Calculated properties

Compound, Space group, System, measured, Theory, Remark, Volume [Å³/atom]
calcite-type strontium carbonate, -, -, SrCO3 (Pnma): volume = 12.84 Å³/atom (diffraction), BLYP, -, 15
Ti3Nb3Ir2, R32, -, -, r2SCAN meta-GGA, -, 16
NiGe2, Fm-3m, -, -, AM05, -, 15
tetragonal Li₂TlI₃, "P-4m2, #115", 2 GPa, -, PET-MAD-S 1.6 (machine-learned potential), -, 31
Lu3ScB8, P6/mmm, +1% biaxial strain in the (11-20) plane, -, OFR2, -, 11
MgCd3SeTe3, Amm2, -, -, optPBE-vdW, -, 34
monoclinic NaCrTiS₄, "Cm, #8", 2.5 GPa, -, r2SCAN meta-GGA, -, 19
tetragonal LaMgAg, "I4/mmm, #139", -, -, PET-MAD-S 1.6 (machine-learned potential), doubtful: it relaxed to a cell whose proportions differ from the given one's by over 8%, 26
orthorhombic ScGaAl₂N₄, "Cmmm, #65", +0.75% strain applied along the [100] axis, -, r2SCAN meta-GGA, -, 9
orthorhombic CuPb₂P₃, "Imm2, #44", -, -, DFT (PBEsol), -, 24
La2InAl, Fm-3m, -, -, r2SCAN meta-GGA, -, 29
monoclinic Sc₂STeSe, "P2/m, #10", -, -, r2SCAN+rVV10, -, 25
tetragonal VCoAs, "P4/nmm, #129", -, -, N12, -, 12
rhombohedral Rb₂K₂BeP₂, "R-3m, #166", -, -, DFT (PBEsol), -, 33
trigonal In₄P₂AsSb, "P3m1, #156", -, -, DFT (PBEsol), -, 28
Ti2NbSi2, P4/mbm, +1.5% uniaxial strain along [110], -, DFT (PBEsol), -, 15